{"compound": "L12 MnNi₃", "experiment": "volume = 11.60 Å³/atom (diffraction)", "method": "r²SCAN", "volume [Å3/atom]": 11.2}